Mo2Se3Te [P3m1], -1.5% biaxial strain in the (0001) plane by LDA (VWN) => hole effective mass mh* harmonically averaged over directions 1.505 m₀
CaMnO3 [R-3] by PBE => hole effective mass mh* harmonically averaged over directions 3.622 m₀, largest atomic spin magnetic moment 2.373 Bohr magnetons; vs measured: CaMnO3 (orthorhombic perovskite, Pnma): ordered moment = 2.75 μB (for Mn)
CdZnF4, sheet, +2.4% uniaxial strain along a shortest lattice vector by PBE+SOC (remark: doubtful) => hole effective mass mh* harmonically averaged over directions 3.071 m₀
BiSbGa2Te6, two-dimensional structure, +3% biaxial strain in its plane by GLLB-SC => hole effective mass mh* harmonically averaged over directions 0.547 m₀
In2GaAlO6 [Cm], -1.2% biaxial strain in the (100) plane by LDA (remark: doubtful) => hole effective mass mh* harmonically averaged over directions 3.709 m₀
GeSi5 [P3m1], -1% uniaxial strain along [0001] by LDA => hole effective mass mh* harmonically averaged over directions 0.206 m₀
Ga2SeS, sheet, +2% biaxial strain in its plane by r2SCAN (remark: doubtful) => hole effective mass mh* harmonically averaged over directions 2.595 m₀
AgHg2GaS4 [Pmn2_1] by SCAN => hole effective mass mh* harmonically averaged over directions 0.228 m₀
Be3ZnO4 [Amm2], +2.4% shear strain between [001] and [010] by PBEsol => hole effective mass mh* harmonically averaged over directions 1.334 m₀, total energy per atom referenced to zero strain 0.768 meV/atom, shearing stress (τ) 1.218 GPa
MgScS2I [I-4m2] by PBEsol => hole effective mass mh* harmonically averaged over directions 0.977 m₀, arithmetic mean of the Voigt and Reuss shear moduli 14.05 GPa, Young's modulus (Voigt–Reuss–Hill average) 38.72 GPa, C11 60.79 GPa, C12 43.05 GPa
SrCaZr2O6 [P4/mmm] by LDA (remark: doubtful) => hole effective mass mh* harmonically averaged over directions 1.255 m₀
Pb2AlTaO6 [Fm-3m] by PW91 => hole effective mass mh* harmonically averaged over directions 0.449 m₀
LuSi2NbO8 [I-4m2] by LDA => hole effective mass mh* harmonically averaged over directions 3.350 m₀
Ge3SiO8 [P2], +1% biaxial strain in the (001) plane, other dimensions held by r2SCAN (remark: doubtful) => hole effective mass mh* harmonically averaged over directions 1.039 m₀
Al2InGa3As6 [P31m], +1.6% biaxial strain in the (0001) plane, other dimensions held by PBEsol (remark: doubtful: the gap is so narrow that the bands may be inverted) => hole effective mass mh* harmonically averaged over directions 0.076 m₀
HfSeS [P-3m1], +1.5% biaxial strain in the (0001) plane by PBE+D3(BJ) => hole effective mass mh* harmonically averaged over directions 0.270 m₀, total energy per atom referenced to zero strain 4.788 meV/atom, direction-averaged in-plane stress σip (positive for tension) 2.174 GPa
Zn2SnGeO6 [C2/m], -2% uniaxial strain along [001] by PBE (remark: doubtful) => hole effective mass mh* harmonically averaged over directions 1.473 m₀
Li2NbSbO6 [R-3] by PBE => hole effective mass mh* harmonically averaged over directions 2.093 m₀
indium metaphosphate (InP3O9) [Cc], +1.6% biaxial strain in the (001) plane by r2SCAN (remark: doubtful) => hole effective mass mh* harmonically averaged over directions 7.248 m₀
InGa2Al2As5 [Cm], -1% uniaxial strain along [010] by PBEsol => hole effective mass mh* harmonically averaged over directions 0.095 m₀, total energy per atom referenced to zero strain 0.755 meV/atom, uniaxial stress (tension positive) -0.998 GPa
Cd4SeTe3 [Cm], -1.2% biaxial strain in the (100) plane by r2SCAN => hole effective mass mh* harmonically averaged over directions 0.240 m₀, total energy per atom referenced to zero strain 2.563 meV/atom, direction-averaged in-plane stress σip (positive for tension) -0.910 GPa
lithium chromium oxide (LiCrO2) [C2/m] by PBE => hole effective mass mh* harmonically averaged over directions 2.393 m₀, largest atomic spin magnetic moment 2.675 Bohr magnetons; vs measured: LiCrO2 (R-3m): ordered moment = 2.68 μB (for Cr, neutron diffraction)
β-quartz germania, at 12 GPa by PBEsol => hole effective mass mh* harmonically averaged over directions 2.529 m₀
GeSi2 [I-4m2], +1% uniaxial strain along [001] by PBEsol => hole effective mass mh* harmonically averaged over directions 0.167 m₀, total energy per atom referenced to zero strain 0.725 meV/atom, uniaxial stress (tension positive) 1.126 GPa